Crystal, Symmetry, Case, Method, Result, measured
Ga4SiC4, P63mc, "+1.5% equibiaxial strain in (0001), other strain components zero", DFT-PBEsol, mean electron effective mass 0.26 m_e, -
Ta3Ti3WIr5, Cmm2, P = 10 GPa, DFT-r2SCAN, lattice constant a 4.193 Å; lattice constant b 12.62 Å; lattice constant c 6.793 Å; density 16.93 g/cm³; mean distance to the nearest neighbour 2.627 Å; shortest distance from Ta to its first shell of neighbours 2.715 Å, -
Li3POSe3, Cm, -, DFT-PBEsol, formation energy -1.14 eV/atom, -
CoNiP, P4/nmm, -, MACE-MPA-0 (machine-learned potential), elastic constant C44 68.62 GPa; Poisson's ratio (Hill average) 0.346; longitudinal speed of sound in a polycrystal 6.438 km/s; transverse speed of sound in a polycrystal 3.127 km/s; elastic Debye temperature 472.2 K, -
purple plague (gold dialuminide), Fm-3m, -, rMS-RPBEl, volume 18.3 Å³/atom, volume 18.00 Å³/atom (diffraction)
Cu2ZnTiS2Se2, Fmm2, -, DFT-HSE06, calculated band gap 1.35 eV, -
Pb4GeSe4Te, R3m, -, LAK, calculated smallest direct gap 0.824 eV, -
LaV2O6, C2/m, -, vdW-DF2, net magnetic moment 0.11 μB/atom, -
Cr2GaN, R3m, spins ferromagnetic, SOGGA, density of states within about 0.4 eV of the Fermi level 1.020 states/eV per atom; spin polarisation near the Fermi level 8.68 %; largest spin moment on one atom 0.284 μB, "Cr2GaN (P63/mmc): ordered moment 1.56 μB (for Cr, 6 K, neutron powder diffraction)"
Mn13Co2, C2/m, P = 5 GPa, CHGNet 0.3.0 (machine-learned potential), volume 10.4 Å³/atom, -
NbAuGa, P-6m2, -, DFT-PBEsol, density of states within about 0.4 eV of the Fermi level 0.624 states/eV per atom; shear modulus (Hill average) 72.49 GPa; Young's modulus (Hill average) 191.5 GPa; elastic constant C11 284.0 GPa; elastic constant C12 164.9 GPa; elastic constant C13 117.4 GPa, -
FeIr2Ge, Fm-3m, -, DFT (LDA), net magnetic moment 0.92 μB/atom, -
PdTaF6, C2/m, -, r2SCAN+rVV10, formation energy -2.71 eV/atom, -
BiSCl, P3m1, -, DFT (LDA), calculated smallest direct gap 1.538 eV, BiSCl (Pnma): band gap 1.9 eV (powder)
MgPb2SeTe2, Immm, -, DFT (LDA), calculated smallest direct gap 0.844 eV, -
Ti2Cu3, P4/nmm, shear strain of +3.38% between the [100] and [001] directions, DFT-HSE06, calculated band gap 0.00 eV, -